At the r²SCAN level, Sn_Al in D0c AlPt3 (1/8 substitution) (remark: doubtful: it includes the strain energy of another functional's geometry) shows a substitution energy E_sub of 1.58 eV.
At the GGA-PBEsol level, the (001) surface plane of CaI2 (space group #58) (film 13.7 angstroms in thickness) shows a VBM depth below vacuum of 6.09 eV.
According to LAK, AlF3 (space group #166) has an average volume per atom of 11.6 Å^3/atom. As measured, AlF3 (R-3c) has a volume of 10.92 Å³/atom (diffraction).
At the GGA-PBE level, MoCoNiCu (space group I-4m2) shows a density of states N(E) averaged over approximately E_F ± 0.2 eV of 0.820 states/eV per atom and a mean Fermi velocity ⟨v_F⟩ of 2.720 10⁵ m/s.
At the GGA-PBEsol level, Nb substituting for Zr (site 1 of 2) in HfZr3O8 (space group Pmm2) (1 in 6) (remark: doubtful) shows a largest atomic spin magnetic moment of 0.716 μB.
According to PBE+D3(BJ), a neutral Mg-on-Si antisite (site 2 of 2) in Mg4SnSi3N8 (space group C2) (32-atom cell) has a total spin moment per cell of 2 μB and a largest atomic spin magnetic moment of 0.409 μB.
At the GGA-PBEsol level, C_N in WC-type VN (space group #187) (with 5.56% carbon) (remark: doubtful) shows a density of states N(E) averaged over approximately E_F ± 0.4 eV of 0.278 states/eV per atom.
At the HSE06@PBE level, the (001) surface of Al2SiO5 (space group Cmcm) (9.1 Å film) shows a calculated smallest direct gap of 7.258 eV. In experiments on bulk Al2SiO5 (Pnma), the band gap is 9.1 eV (single crystal, XPS valence edge plus core-level electron energy loss onset).